r2SCAN meta-GGA predicts that hexagonal YAuGa (No. 194) has a cell volume per atom of 20.8 Å³/atom.
r2SCAN meta-GGA predicts that tetragonal Hf5Ga2Sb (No. 140) has a cell volume per atom of 20.0 Å³/atom.
r²SCAN+rVV10 predicts that monoclinic Sr2AuSb2 (No. 12) has a cell volume per atom of 30.7 Å³/atom.
r2SCAN meta-GGA predicts that hexagonal Rh2Te (No. 189) has a cell volume per atom of 16.7 Å³/atom.
r2SCAN meta-GGA gives tetragonal Ca5AuGa2 (No. 140) a cell volume per atom of 28.5 Å³/atom.
r²SCAN+rVV10 predicts that BaTl2Sb (P4mm) has a cell volume per atom of 34.2 Å³/atom.
r2SCAN meta-GGA predicts that hexagonal Ta4AlSiC2 (No. 187) has a cell volume per atom of 14.0 Å³/atom.
r²SCAN+rVV10 gives monoclinic Cs3ErY2Te6 (No. 12) a cell volume per atom of 38.6 Å³/atom.
r²SCAN+rVV10 gives monoclinic Ba2ZnPN (No. 11) a cell volume per atom of 24.7 Å³/atom.
r²SCAN+rVV10 gives orthorhombic BaSrCdSb2 (No. 36) a cell volume per atom of 35.0 Å³/atom.
r2SCAN meta-GGA predicts that tetragonal LaMgFeAl2 (No. 123) has a cell volume per atom of 20.9 Å³/atom.
r2SCAN meta-GGA predicts that tetragonal Zr3Ru (No. 123) has a cell volume per atom of 20.1 Å³/atom.
r2SCAN meta-GGA predicts that tetragonal Zr4AlSi (No. 124) has a cell volume per atom of 20.2 Å³/atom.
r2SCAN meta-GGA gives Ca2Fe12P7 (Pm) a cell volume per atom of 13.0 Å³/atom.
r2SCAN meta-GGA predicts that orthorhombic MgZrRh (No. 62) has a cell volume per atom of 18.5 Å³/atom.
r2SCAN meta-GGA gives orthorhombic V3AlN (No. 63) a cell volume per atom of 11.9 Å³/atom.
r2SCAN meta-GGA predicts that orthorhombic BaPt5Ga3 (No. 63) has a cell volume per atom of 18.9 Å³/atom.
r2SCAN meta-GGA predicts that cubic ZrCuIn (No. 216) has a cell volume per atom of 19.9 Å³/atom.
Experiment gives C4H4CdN10 (Pbcn) a volume of 10.70 Å³/atom (296 K, diffraction). r²SCAN+rVV10 predicts that orthorhombic C4H4CdN10 (No. 60) has a cell volume per atom of 10.3 Å³/atom.
r2SCAN meta-GGA predicts that cubic Nb2Mn21B6 (No. 225) has a cell volume per atom of 11.3 Å³/atom.
r2SCAN meta-GGA predicts that orthorhombic V5Fe5Si6 (No. 38) has a cell volume per atom of 12.1 Å³/atom.
As measured, KCu2TaSe4 (Ama2) has a volume of 25.52 Å³/atom (diffraction). r²SCAN+rVV10 predicts that orthorhombic KCu2TaSe4 (No. 40) has a cell volume per atom of 25.3 Å³/atom.
r2SCAN meta-GGA gives TlScSiS4 (P21/m) a cell volume per atom of 23.6 Å³/atom.
r2SCAN meta-GGA predicts that Mg3CuGa2 (Pnma) has a cell volume per atom of 18.0 Å³/atom.
r2SCAN meta-GGA predicts that rhombohedral Y2Pt6ZnB (No. 166) has a cell volume per atom of 17.5 Å³/atom.
r2SCAN meta-GGA predicts that rhombohedral Ba3Pd2Ag7 (No. 166) has a cell volume per atom of 23.3 Å³/atom.
r2SCAN meta-GGA gives hexagonal La5Pb3Sb (No. 193) a cell volume per atom of 34.3 Å³/atom.
r2SCAN meta-GGA predicts that tetragonal WRh9Ga2 (No. 123) has a cell volume per atom of 13.9 Å³/atom.
r2SCAN meta-GGA predicts that hexagonal Zr5InSn3 (No. 193) has a cell volume per atom of 22.2 Å³/atom.
r2SCAN meta-GGA predicts that trigonal Ba2PtIn6 (No. 164) has a cell volume per atom of 28.5 Å³/atom.
r²SCAN+U gives MnIO2 (R-3m) a cell volume per atom of 15.3 Å³/atom.
r2SCAN meta-GGA gives La4Sn2O (I4/mmm) a cell volume per atom of 30.1 Å³/atom.